Simulation summary

zinc-blende CdSe (F-43m, No. 216), +3% axial strain in the [110] direction by DFT (r2SCAN) -> atomic volume 29.1 Å³/atom; vs measured: unstrained CdSe (P63mc): volume 28.05 Å³/atom (diffraction)
MgVGe (P4/nmm), at 4 GPa by DFT (LDA) -> atomic volume 15.3 Å³/atom
Ni3Sn (P63/mmc, No. 194), -2.4% axial strain in the [1-100] direction by DFT-PBEsol -> atomic volume 12.3 Å³/atom; vs measured: unstrained Ni3Sn (P63/mmc): volume 12.89 Å³/atom (diffraction)
L10 VPt by hybrid DFT (HSE06) -> atomic volume 13.8 Å³/atom; vs measured: volume 14.08 Å³/atom (diffraction)
TiAg2In (P4mm) by PET-OMAD-S (machine-learned potential) -> atomic volume 17.6 Å³/atom
Rh3Ag2Sb (P-3m1) by PET-OMAD-S (machine-learned potential) -> atomic volume 15.4 Å³/atom
Au2AsPO8 (C2, No. 5), +2.4% axial strain in the [010] direction by DFT (r2SCAN) -> atomic volume 14.9 Å³/atom
Al2B3P4Sb (R3m, No. 160) by SevenNet-l3i5 (machine-learned potential) -> atomic volume 16.0 Å³/atom
ordered MgSnP1.5As0.5 (C2, No. 5), +1.5% equibiaxial strain in (001) by DFT-PBEsol -> atomic volume 25.9 Å³/atom
V5Fe (Cmmm, No. 65) by DFT-PBEsol -> atomic volume 12.3 Å³/atom
ordered Ti0.5Zr1.5Cu (P4mm, No. 99) by r2SCAN+D3(BJ) -> atomic volume 17.9 Å³/atom
Sc2HfCu (P4/mmm), -1% uniaxial strain along [001] by DFT (LDA) -> atomic volume 18.5 Å³/atom
ZrAl2Ge (I4/mmm) by DFT-PBEsol -> atomic volume 17.1 Å³/atom
Nb5Au (P4/mmm, No. 123) by DFT (r2SCAN) -> atomic volume 17.9 Å³/atom
Hf5Pt3 (P-4m2) by hybrid DFT (HSE06) -> atomic volume 18.7 Å³/atom
half-Heusler TaPtGa, +1% axial strain in the [110] direction by DFT-PBEsol -> atomic volume 18.0 Å³/atom